Simulation summary

rev-vdW-DF2 gives GeGaSbTe₄ (R3m) a N(E) within ~0.2 eV of EF of 0.414 states/eV per atom.
PBEsol gives a neutral missing Al atom (V_Al) (site 2 of 4) in ordered Al₀.₈Ga₀.₂N (R3m) (vs. pure elements, 40 atoms/cell) a ΔEf of 9.21 eV.
r²SCAN+rVV10 predicts that ordered NiGe₀.₅Si₀.₅(100) surface (P2₁) (film thickness 9.3 Å) (remark: doubtful: it includes the strain energy of another functional's geometry) has a specific surface energy of 0.97 J m⁻².
PBEsol+U predicts that NiO (R3̄m) has a calculated largest spacing between adjacent energy levels near the Fermi level of 3.017 eV and a calculated energy of the lowest unoccupied state relative to the highest occupied state of 3.017 eV. When it is measured, the band gap is 4.0 eV (powder, O K-edge x-ray emission and absorption).
r2SCAN gives HfTa3Se8 (Pmmm) a N(E) within ~0.4 eV of EF of 0.451 states/eV per atom.
PBEsol gives Fe₁₂SnPbBi₂ (P6̄m2) a net magnetization of 1.82 Bohr magnetons per atom.
PBE predicts that ordered GaP₀.₂₅As₀.₇₅(010) surface (Cm) (film thickness 8.0 Å) has an ionization potential (IP) of 5.05 eV.
r²SCAN+rVV10 predicts that substitutional As on the Te site (As_Te) (site 1 of 4) in BiSbSeTe₂ (Cm) (on 1 of 12 sublattice sites) (remark: doubtful: it includes the strain energy of another functional's geometry) has an energy of substitution of 0.80 eV.
HSE06 gives a sheet of 3R-MoS2 (R3m) (2 layers) (remark: doubtful) a conduction band minimum below the vacuum level of 3.96 eV. As measured, MoS2 (P63/mmc) has an electron affinity of 4 eV.
PBEsol predicts that substitutional As on the Se site (As_Se) (site 2 of 2) in Cd₄SSe₂Te (Pm) (+2.25% biaxial strain in the (010) plane ({11-20} of the parent hexagonal lattice), 12.5% As doping) has a calculated largest spacing between adjacent energy levels near the Fermi level of 0.247 eV and a calculated energy of the lowest unoccupied state relative to the highest occupied state of 0.000 eV.
r2SCAN gives Sn3Si5 (Pm) a conduction-band effective mass of 0.20 m_0.
r2SCAN predicts that a neutral Sr-on-Ba antisite (Sr_Ba) in BaSrZrGeO₆ (F4̄3m) (40 atoms per supercell) has an avg. 1NN radial relaxation around the defect (+ outward, − inward) of -0.031 Å and a largest atomic shift in the host crystal of 0.031 Å.